Computed values

* MgBeSnPbP2As2 (P1): HSE06 formation energy from the elements -0.2 eV/atom
* Sr$_{6}$SiO$_{8}$ (Fm$\bar{3}$m, cubic): PBEsol formation energy from the elements -2.7 eV/atom
* MoSe2 (Pa-3): HSE06 formation energy from the elements -0.3 eV/atom; vs expt.: MoSe2 (P63/mmc): formation enthalpy = -234.2 kJ/mol (powder, 298.15 K, fluorine-combustion calorimetry)
* SnInAu (P6$_{3}$mc, hexagonal): PBEsol formation energy from the elements -0.2 eV/atom
* BeCs$_{2}$O$_{2}$ (I4/mmm, tetragonal): PBEsol formation energy from the elements -1.8 eV/atom
* Tl$_{2}$MgSiS$_{4}$ (I$\bar{4}$2m, tetragonal): PBEsol formation energy from the elements -0.8 eV/atom
* In$_{4}$AsSb$_{3}$ (R3m, rhombohedral): MACE-MPA-0 (machine-learned potential) formation energy from the elements -0.1 eV/atom
* Cs2La2SSe3 (P3m1): BLYP (remark: doubtful: it includes the strain energy of another functional's geometry) formation energy from the elements -1.9 eV/atom
* BiAsTa2O8 (P-1): r²SCAN formation energy from the elements -2.4 eV/atom
* Cu$_{3}$NiSc$_{4}$ (P4/mmm, tetragonal): PBEsol formation energy from the elements -0.3 eV/atom
* PdPt5Cu2 (I4/mmm): PET-OMat-S (machine-learned potential) formation energy from the elements -0.1 eV/atom
* SnPdSc (P6$_{3}$mc, hexagonal): r²SCAN formation energy from the elements -0.9 eV/atom
* Hg$_{6}$ZnTe$_{7}$ (R3m, rhombohedral): rev-vdW-DF2 (remark: doubtful: it includes the strain energy of another functional's geometry) formation energy from the elements -0.1 eV/atom
* In$_{2}$Ni (Fm$\bar{3}$m, cubic): RPA@r²SCAN formation energy from the elements -0.2 eV/atom
* Ga$_{2}$In$_{2}$P$_{3}$As (P3m1, trigonal): r²SCAN formation energy from the elements -0.4 eV/atom
* GaAcSrO$_{4}$ (I4mm, tetragonal): PBEsol formation energy from the elements -2.8 eV/atom
* ZrHfSi (P4/nmm, tetragonal): AM05 formation energy from the elements -0.7 eV/atom
* MgSiP$_{2}$ (Cm, monoclinic): TM formation energy from the elements -0.3 eV/atom
* MoW3Ir2Ni2 (Fmm2): PBEsol formation energy from the elements -0.1 eV/atom
* KMg2GaO4 (I-42m): HSE06 formation energy from the elements -2.2 eV/atom
* AuAgLa$_{4}$Mg$_{6}$ (Fmm2, orthorhombic): r²SCAN+SOC formation energy from the elements -0.2 eV/atom
* Na3CdH5 (I4/mcm): PBEsol formation energy from the elements -0.1 eV/atom
* TiScB$_{4}$ (P6/mmm, hexagonal), superlattice period 2 + 2: RPA@r²SCAN formation energy from the elements -1.0 eV/atom
* WVCSi (Pmm2): MS0 formation energy from the elements 0.1 eV/atom
* Ag$_{2}$NaRbTe$_{2}$ (P$\bar{3}$m1, trigonal): HSE06 formation energy from the elements -0.7 eV/atom
* SrPd2SiAs (I4mm): optB88-vdW formation energy from the elements -0.8 eV/atom
* Cu$_{2}$AuPSe$_{4}$ (I$\bar{4}$2m, tetragonal): MACE-MPA-0 (machine-learned potential) formation energy from the elements -0.1 eV/atom
* SnCs$_{2}$Cl$_{4}$Br$_{2}$ (C2/m, monoclinic): PET-OMAD-S (machine-learned potential) formation energy from the elements -1.5 eV/atom
* GaPtGe (F$\bar{4}$3m, cubic): PBEsol formation energy from the elements -0.5 eV/atom
* Sr2Ag2Al (Immm): rVV10 formation energy from the elements -0.3 eV/atom
* CdAg$_{2}$SiS$_{3}$Se (Cm, monoclinic): MACE-MPA-0 (machine-learned potential) formation energy from the elements -0.4 eV/atom
* half-Heusler SnIrNb: WC formation energy from the elements -0.6 eV/atom